DFT results

Formula	Space group	System	experimental value	Method	Bulk modulus K [GPa]
tetragonal GdMgAu₂	P4/mmm	-	-	GGA-PBE	75
cubic KNa₂Sb	Fm3̄m	-	-	r2SCAN meta-GGA	21
monoclinic Tl₂HgO₂	C2/m	-	-	r2SCAN+rVV10	23
triclinic CsNbO₃	P1̄	-	-	r2SCAN meta-GGA	29
hexagonal NaWN₂	P6₃/mmc	-	-	r2SCAN meta-GGA	177
wurtzite InSb	P6₃mc	-	InSb (F-43m): bulk modulus = 46.9 GPa (298 K, adiabatic)	r2SCAN+rVV10	46
MgGa2	P63/mmc	-	-	r2SCAN meta-GGA	61
orthorhombic SrRh₂B₂	Fddd	-	-	GGA-PBE	142
rhombohedral Li₄PtHgGe₂	R3m	-	-	r2SCAN meta-GGA	68
Os3Pt	P63/mmc	-	-	r2SCAN meta-GGA	392
TiBH	P63/mmc	-	-	GGA-PBE	197
Ti2WN3	P-62m	-	-	r2SCAN meta-GGA	318
orthorhombic Ru₂Ge	Pnma	-	-	r2SCAN+rVV10	263
orthorhombic WMo₂Re₅	Cmmm	-	-	GGA-PBE	322
W3ReB4	Pmm2	-	-	r2SCAN meta-GGA	360
tetragonal Mg₂HgZnPo₄	I4̄2m	-	-	r2SCAN+rVV10	37
EuAlSi	P-6m2	-	-	r2SCAN meta-GGA	61
monoclinic Pt₂BeAl	P2₁	-	-	r2SCAN meta-GGA	202
orthorhombic ReFeB	Pnma	-	-	r2SCAN meta-GGA	290
hexagonal LiYbAs	P6̄2m	NM calculation	-	r2SCAN meta-GGA	52
La3S4	I-43d	no spin	La3S4 (I-43d): bulk modulus = 71.3 GPa (experimental value quoted in Table 1)	GGA-PBE	75
cubic LiMgAuSn	F4̄3m	-	-	GGA-PBE	61
Gd2MgAl2	P4/mbm	-	-	r2SCAN meta-GGA	58
tetragonal SrCaOs₄As₄	P4/mmm	NM calculation	-	r2SCAN meta-GGA	96